Calculations on Y₄RhSi (P4/mcc) with r²SCAN yield a volume of 25 Å³/atom.

Calculations on Ni3Sn-type La3Al (P63/mmc) with r²SCAN yield a volume of 31 Å³/atom.

With r2SCAN+rVV10, we obtain for Ag3Au2InSe4 (P21) a volume of 23 Å³/atom.

With r²SCAN, we obtain for YbZrO3 (Pnma) a volume of 13 Å³/atom.

With HSE, we obtain for Li₂CoO₃ (Fddd) a volume of 8 Å³/atom.

Calculations on KZnP (P213) with r²SCAN yield a volume of 24 Å³/atom. When KZnP (P63/mmc) is measured, the volume is 24.48 Å³/atom (diffraction).

With r²SCAN, we obtain for BaTa₂O₃(AsO₄)₂ (R-3m) a volume of 16 Å³/atom.

Calculations on AlGeSiAs₃ (R3m) (no spin) with r²SCAN yield a volume of 22 Å³/atom.

With r²SCAN, we obtain for α-PbF₂ a volume of 16 Å³/atom. Experimentally, it has a volume of 15.91 Å³/atom (diffraction).

With r²SCAN, we obtain for CaPtBi (F-43m) a volume of 26 Å³/atom.

With r2SCAN+rVV10, we obtain for NHCl₄ (P-1) a volume of 21 Å³/atom.

Calculations on zincblende GaP (F-43m) with r²SCAN yield a volume of 20 Å³/atom. Measurements on it find a volume of 20.24 Å³/atom (diffraction).